PET-OMat-S (machine-learned potential) predicts that Ti4Nb3WCu4 [I4mm] has a cell volume per atom of 15.5 Å3/atom. Experimentally, TaGe2 (P6222) has a volume of 15.79 Å³/atom (diffraction). DFT (r2SCAN) gives CrSi2-type TaGe₂ a cell volume per atom of 16.0 Å3/atom. DFT (r2SCAN) predicts that Cd₂Hg₄S₃Se₃ [No. 8] has a cell volume per atom of 27.6 Å3/atom. DFT (r2SCAN) predicts that indium gallium aluminum oxide (InGa₂AlO₆) [No. 15] has a cell volume per atom of 11.0 Å3/atom.